{"formula": "tetragonal CaCrSe4", "sg": "#141", "xc": "PET-OMAD-S (machine-learned potential)", "remark": "without LO-TO splitting", "highest optical phonon frequency at Γ [cm^-1]": 407}
{"formula": "3C-SiC", "case": "+1.5% [111] uniaxial strain", "xc": "GW (G₀W₀@PBE)", "computed band-gap energy [eV]": 2.17, "measured": "unstrained SiC (β (cubic, 3C), F-43m): band gap = 2.3 eV"}
{"formula": "GeSi3", "sg": "Fmm2", "case": "+1% uniaxial strain along [100]", "xc": "GFN1-xTB (tight binding)", "strain energy per atom [meV per atom]": 0.839, "uniaxial normal stress (compression negative) [GPa]": 1.125}
{"formula": "cubic SrF2", "sg": "#225", "xc": "GGA-PBE", "remark": "without LO-TO splitting", "highest optical phonon frequency at Γ [cm^-1]": 274, "measured": "highest zone-centre phonon = 383 cm⁻¹ (fluorite, 300 K)"}
{"formula": "rutile-type SiO2", "case": "under 8 GPa", "xc": "TASK", "electron effective mass [mₑ]": 0.48, "measured": "SiO2 (amorphous): electron mass = 0.5 m_e (film, tunnelling effective mass, thermally grown thin oxide, Fowler-Nordheim tunnelling)"}
{"formula": "rhombohedral ordered In0.5Ga0.5N", "sg": "#160", "case": "-1.5% [0001] uniaxial strain", "xc": "GGA-PBEsol", "elastic constant C33 [GPa]": 318.8, "elastic constant C44 [GPa]": 59.75, "strain energy per atom [meV per atom]": 2.795, "uniaxial normal stress (compression negative) [GPa]": -4.268, "Voigt-Reuss-Hill Poisson ratio ν_VRH": 0.313, "polycrystalline longitudinal sound velocity [km s⁻¹]": 6.172}
{"formula": "cubic Ta", "sg": "#229", "case": "under 16 GPa", "xc": "PET-OMAD-S (machine-learned potential)", "V/N [Å3/atom]": 16.3, "measured": "Ta (Im-3m) at ambient pressure: volume = 18.01 Å³/atom (diffraction)"}
{"formula": "trigonal ordered Ga0.5Al0.5N", "sg": "#156", "xc": "GGA-PBEsol", "remark": "without LO-TO splitting", "highest optical phonon frequency at Γ [cm^-1]": 700}
{"formula": "tetragonal ordered Sc0.5In0.5N", "sg": "#123", "case": "under 3 GPa", "xc": "GGA-PBEsol", "volumetric change [%]": -1.474}
{"formula": "tetragonal ordered Cd0.5Zn0.5S", "sg": "#115", "case": "ε_biax = -1.2% in the (001) plane", "xc": "GGA-PBEsol", "lowest zone-center optical phonon frequency (negative if imaginary) [cm^-1]": 65.50}
{"formula": "B1 CaS", "case": "ε_biax = +0.8% in the (111) plane", "xc": "GGA-PBEsol", "computed Eg^dir [eV]": 2.986, "measured": "unstrained CaS (Fm-3m): smallest direct gap = 5.3 eV"}
{"formula": "B2 ScRu", "sg": "Pm-3m", "xc": "PET-MAD-S 1.6 (machine-learned potential)", "V/N [Å3/atom]": 16.3, "measured": "volume = 16.43 Å³/atom (diffraction)"}
{"formula": "B1 CsF", "case": "under 2 GPa", "xc": "GW (G₀W₀@PBE)", "computed Eg^dir [eV]": 8.469}
{"formula": "zinc-blende ZnS", "sg": "#216", "case": "ε_biax = -0.8% in the (001) plane", "xc": "GGA-PBEsol", "V/N [Å3/atom]": 19.0, "measured": "unstrained ZnS (F-43m): volume = 19.78 Å³/atom (diffraction)"}
{"formula": "trigonal ZrNbCN", "sg": "#156", "xc": "SevenNet-l3i5 (machine-learned potential)", "Voigt–Reuss–Hill shear modulus [GPa]": 139.1, "Hill-averaged Young's modulus [GPa]": 358.0, "elastic constant C11 [GPa]": 454.1, "elastic constant C12 [GPa]": 190.5, "elastic constant C13 [GPa]": 184.7, "elastic constant C33 [GPa]": 491.6}
{"formula": "GaAs", "case": "ε_biax = -1.5% in the (111) plane", "xc": "GGA-PBEsol", "B0 [GPa]": 78, "measured": "unstrained GaAs (cubic, F-43m): bulk modulus = 75 GPa"}